{"compound": "Bi2Sb2SeTe5", "space_group": "C2/m", "method": "PET-MAD-S 1.6+D3(BJ) (machine-learned potential)", "formation energy [eV/atom]": -0.3}
{"compound": "BrCoS", "space_group": "No. 59", "system": "atomically thin sheet, 1 layer", "method": "PBE", "density of states within about 0.2 eV of the Fermi level [states/eV per atom]": 0.346}
{"compound": "Cd₂HgSeTe₂", "space_group": "No. 156", "system": "(112̄0) slab, 4.5 Å film", "method": "HSEsol", "calculated band gap [eV]": 2.4}
{"compound": "HgBa2Ca2Cu3O8", "space_group": "P4/mmm", "system": "neutral Ca vacancy, 32-atom cell", "method": "PBE", "density of states within about 0.4 eV of the Fermi level [states/eV per atom]": 0.319}
{"compound": "GePt₆Si₂", "space_group": "No. 174", "method": "PBEsol", "formation energy [eV/atom]": -0.6}
{"compound": "TiW₄", "space_group": "No. 166", "method": "WC", "density of states within about 0.2 eV of the Fermi level [states/eV per atom]": 0.452}
{"compound": "AgCl₆CsKSb", "space_group": "No. 216", "method": "PBEsol+D3", "formation energy [eV/atom]": -1.6}
{"compound": "CIn₂S", "space_group": "No. 160", "method": "PET-OMat-S (machine-learned potential)", "bulk modulus [GPa]": 63}
{"compound": "Ga₂SSe", "space_group": "No. 31", "system": "(100) slab, 3.7 Å film", "method": "LDA", "calculated smallest direct gap [eV]": 1.568}
{"compound": "S₃SnSr", "space_group": "No. 62", "method": "PBEsol", "calculated band gap [eV]": 0.7}
{"compound": "Al₃Ga₂InN₆", "space_group": "No. 8", "system": "neutral vacant nitrogen site (site 2 of 6), 36-atom cell, from the pure elements", "method": "PBEsol", "formation energy [eV]": 4.4}
{"compound": "2H-molybdenum(IV) telluride", "space_group": "No. 194", "system": "atomically thin sheet, 1 layer", "method": "HSE06@PBE", "calculated smallest direct gap [eV]": 1.671, "experiment": "MoTe2 (P63/mmc): smallest direct gap = 1.06 eV (roughly, as the A exciton's energy, at an unstated temperature, by spectroscopic ellipsometry, on exfoliated multilayer flakes)"}
{"compound": "Mo₂SSe₂Te", "system": "atomically thin sheet", "method": "LDA", "remark": "doubtful: it includes the strain energy of another functional's geometry", "energy of mixing from MoSSe and MoTeSe as such sheets [meV/atom]": -0.691}
{"compound": "CN₂Ti₂Zr", "space_group": "No. 156", "system": "(112̄0) slab, 4.6 Å film", "method": "PBEsol", "density of states within about 0.2 eV of the Fermi level [states/eV per atom]": 0.363}
{"compound": "MoN₂Ti", "space_group": "No. 187", "method": "PET-OMAD-S (machine-learned potential)", "volume [Å³/atom]": 10}
{"compound": "AgK₂P", "space_group": "No. 63", "method": "PBE", "static dielectric constant": 13}